Calculated properties

orthorhombic Al$_2$In [Cmcm, orthorhombic] was studied in GGA-PBE, where its average DOS within approximately ±0.2 eV of the Fermi level equals 0.436 states/eV per atom.
Within PET-MAD-S 1.6 (machine-learned potential), rhombohedral ordered Ga$_{0.5}$Al$_{0.5}$Sb [R3m, rhombohedral] (ε$_{biax}$ = +1.5% in the (0001) plane, all other strains zero) (remark: without LO-TO splitting) is found to have an ω$_{max}$(Γ) of 311 cm-1.
monoclinic Si$_5$O$_6$ [P2$_1$/c, monoclinic] was studied in MS2, where its theoretical energy band gap equals 0.00 eV.
Within GGA-PBE, monoclinic ordered Sc$_{0.5}$Al$_{0.5}$N [Cm, monoclinic] (uniaxial strain ε = +3% along [001]) (remark: doubtful) is found to have an effective mass of electrons of 1.59 m0.
Within GGA-PBEsol, rhombohedral PtNi [R$\bar{3}$m, rhombohedral] is found to have an intraband plasma energy for polarisation parallel to the c axis of 6.061 eV, a direction-averaged ρλ of 4.944 10⁻¹⁶ Ω m², an in-plane ρλ product of 4.604 10⁻¹⁶ Ω m² and a (ρλ)_c of 5.801 10⁻¹⁶ Ω m².
cubic Cd$_3$Mo [Pm$\bar{3}$m, cubic] was studied in r²SCAN, where its atomic volume equals 18.7 Å³ per atom.
Within SevenNet-l3i5 (machine-learned potential), rhombohedral Zn$_3$Cu$_2$O$_5$ [R3m, rhombohedral] is found to have an atomic volume of 12.1 Å³ per atom.
orthorhombic lanthanum scandate [Pnma, orthorhombic] (uniaxial strain ε = +3% along [100]) was studied in MACE-MPA-0 (machine-learned potential) (remark: without LO-TO splitting), where its ω$_{max}$(Γ) equals 610 cm-1.
Within PW91, hexagonal MoNbN$_2$ [P$\bar{6}$m2, hexagonal] is found to have an atomic volume of 10.5 Å³ per atom.
monoclinic Ga$_2$InSc$_3$N$_6$ [Cm, monoclinic] (under biaxial strain of +0.75% in the (001) plane) was studied in GGA-PBEsol, where its strain energy E$_s$ equals 1.047 meV atom⁻¹ and its half-trace of the in-plane stress tensor (compression negative) equals 2.033 GPa.
tetragonal InCu$_2$Ag [P4/mmm, tetragonal] was studied in GGA-PBE (remark: doubtful), where its average electron speed at the Fermi level equals 11.48 10⁵ m/s.
Within PET-MAD-S 1.6 (machine-learned potential), orthorhombic ZrHf$_2$Y [Pmm2, orthorhombic] (uniaxial strain ε = +2.4% along [001]) is found to have a strain energy E$_s$ of 4.940 meV atom⁻¹ and a uniaxial stress σ (positive in tension) of 2.556 GPa.
GeSi5N8 [Pm] was studied in GGA-PBE, where its theoretical energy band gap equals 4.04 eV.
Mn5Si3-type Y$_5$Si$_3$ (uniaxial strain ε = -1.5% along [0001]) was studied in GGA-PBEsol, where its average DOS within approximately ±0.4 eV of the Fermi level equals 0.693 states/eV per atom, its strain energy E$_s$ equals 2.041 meV atom⁻¹ and its uniaxial stress σ (positive in tension) equals -1.815 GPa.
tetragonal Cu$_2$GePAs [P4mm, tetragonal] was studied in DFT-LDA (remark: doubtful), where its average DOS within approximately ±0.2 eV of the Fermi level equals 0.364 states/eV per atom.
trigonal ordered Ga$_{0.5}$Al$_{0.5}$P [P3m1, trigonal] was studied in GGA-PBEsol, where its static dielectric constant equals 11.5.
Within GGA-PBE, tetragonal AlCo$_2$Ir [P4/mmm, tetragonal] is found to have a magnetic moment of 0.66 μB/atom.
gamma-Ge3N4 [Fd-3m] was studied in GGA-PBE, where its atomic volume equals 10.3 Å³ per atom.
Within GGA-PBEsol, monoclinic V$_2$TiRuO$_8$ [Cm, monoclinic] (in the HfTiV$_2$O$_8$ lattice) is found to have an average nearest-neighbour interatomic distance of 1.837 angstrom and a ⟨d⟩ from the Ru site to its 6 NNs of 2.010 angstrom.
Within RPBE, cubic calcium chloride [Fm$\bar{3}$m, cubic] (under +2.25% shear between [110] and [001]) is found to have a theoretical E$_g$ (direct) of 5.046 eV. In the lab, unstrained CaCl2 (Pnnm) shows a band gap of 10.5 eV (single crystal, XPS and quantum yield).
Within HSE, RbFeTe2 [C2/c] (+1.5% biaxial strain in the (100) plane) is found to have a magnetic moment of 0.00 μB/atom.
Within PET-MAD-S 1.6 (machine-learned potential), rhombohedral In$_3$Sc$_4$N$_7$ [R$\bar{3}$m, rhombohedral] (R$\bar{3}$m ordering, 14% unlike pairs) is found to have a relative energy taking the R$\bar{3}$m atomic ordering with 29% unlike-species pairs as zero of -3.547 meV atom⁻¹.
anatase-type zirconium oxide [I4$_1$/amd, tetragonal] (uniaxial strain ε = -1.5% along [001]) was studied in GW (G0W0 from PBEsol), where its theoretical E$_g$ (direct) equals 5.920 eV. Measurements on unstrained ZrO2 (monoclinic, P21/c) find a smallest direct gap of 5.3 eV (electron energy loss spectroscopy).
monoclinic NiPtFe$_2$ [P2/m, monoclinic] was studied in GGA-PBEsol, where its average DOS within approximately ±0.2 eV of the Fermi level equals 0.858 states/eV per atom, its average electron speed at the Fermi level equals 3.182 10⁵ m/s, its spin polarisation in the vicinity of the Fermi level equals -46.69 % and its highest spin magnetic moment among all atomic sites equals 2.754 Bohr magnetons.